Simulation summary

## BeP2O6 [Fdd2]
PBE0 results
calculated minimum direct band gap: 9.09 eV
mass density: 2.44 g/cm3

## ZnInAlTe4 [I-4]
r2SCAN+rVV10 results
calculated minimum direct band gap: 1.80 eV

## Rb<sub>2</sub>HgSe<sub>2</sub> [#72]
PBE results
calculated minimum direct band gap: 1.25 eV

## SrCuIO<sub>6</sub> [#146]
r2SCAN+rVV10 results
calculated minimum direct band gap: 0.74 eV

## CsYMgTe<sub>2</sub>Se [#63]
HSE06 results
calculated minimum direct band gap: 2.59 eV

## AgRhF<sub>6</sub> [#2]
r2SCAN results
calculated minimum direct band gap: 0.17 eV

## hexagonal La<sub>2</sub>O<sub>2</sub>S
HSE06 results
calculated minimum direct band gap: 4.45 eV

## CsTlF3 [C2/m]
HSE06 results
calculated minimum direct band gap: 3.96 eV

## Lu<sub>2</sub>CuPS<sub>2</sub> [#12]
HSE06 results
calculated minimum direct band gap: 0.85 eV

## Ag3PS4 [Pmn21]
r2SCAN+rVV10 results
calculated minimum direct band gap: 1.62 eV
measured: band gap = 2.43 eV (powder, diffuse reflectance)

## CsPbSb [#186]
HSE06 results
calculated minimum direct band gap: 0.91 eV

## Ruddlesden–Popper Ag<sub>2</sub>La<sub>2</sub>Ti<sub>3</sub>O<sub>10</sub>
HSE06 results
calculated minimum direct band gap: 3.73 eV

## KBiTi<sub>2</sub>O<sub>6</sub> [#44]
r2SCAN results
calculated minimum direct band gap: 0.55 eV
measured: K0.5Bi0.5TiO3 (alloy, P4mm): optical gap = 3.01 eV (ceramic, direct, UV-visible)

## CsFeO<sub>2</sub> [#122]
PBE0 results
calculated minimum direct band gap: 5.66 eV
mass density: 4.94 g/cm3

## ordered Mg<sub>0.5</sub>Cd<sub>0.5</sub>Se [#160]
HSE06 results
calculated minimum direct band gap: 2.31 eV

## PON [#9]
HSE06 results
calculated minimum direct band gap: 6.92 eV

## Cs<sub>2</sub>TlLuF<sub>6</sub> [#14]
HSE06 results
calculated minimum direct band gap: 6.49 eV

## Ba<sub>2</sub>InPaO<sub>6</sub> [#225]
r2SCAN results
calculated minimum direct band gap: 3.67 eV

## TlAtF<sub>6</sub> [#67]
HSE06 results
calculated minimum direct band gap: 4.43 eV

## ordered AuBr<sub>0.2</sub>Cl<sub>0.8</sub> [#12]
HSE06 results
calculated minimum direct band gap: 2.93 eV

## CsMgAs [P4/nmm]
HSE06 results
calculated minimum direct band gap: 1.92 eV

## Cs<sub>2</sub>KLaCl<sub>6</sub> [#148]
r2SCAN0 results
calculated minimum direct band gap: 7.73 eV
mass density: 2.94 g/cm3
energy above the convex hull of competing phases: 20 meV atom⁻¹

## V<sub>2</sub>SeBr<sub>3</sub> [#46]
r2SCAN+U results
calculated minimum direct band gap: 0.52 eV

## Ag<sub>3</sub>VO<sub>4</sub> [#122]
HSE06 results
calculated minimum direct band gap: 2.33 eV

## Cs<sub>2</sub>SrVI<sub>6</sub> [#14]
PBE results
calculated minimum direct band gap: 1.17 eV

## RbPbF3 [R-3]
HSE06 results
calculated minimum direct band gap: 5.57 eV
mass density: 5.18 g/cm3
energy above the convex hull of competing phases: -26 meV atom⁻¹

## Pb<sub>2</sub>MgF<sub>6</sub> [#41]
HSE06 results
calculated minimum direct band gap: 6.23 eV
mass density: 7.09 g/cm3
energy above the convex hull of competing phases: 15 meV atom⁻¹

## cubic CsSnCl<sub>3</sub> [#221]
HSE06 results
calculated minimum direct band gap: 1.14 eV
measured: optical gap = 2.83 eV (at room temperature, by diffuse reflectance, on a powder)

## Si6HBr [R3m]
optB86b-vdW results
calculated minimum direct band gap: 1.57 eV

## Ca<sub>2</sub>GeO<sub>4</sub> [#64]
HSE06 results
calculated minimum direct band gap: 5.22 eV

## Li<sub>2</sub>CoGeO<sub>4</sub> [#7]
PBE results
calculated minimum direct band gap: 1.17 eV

## Cs<sub>2</sub>GeBr<sub>6</sub> [#225]
PBE results
calculated minimum direct band gap: 0.96 eV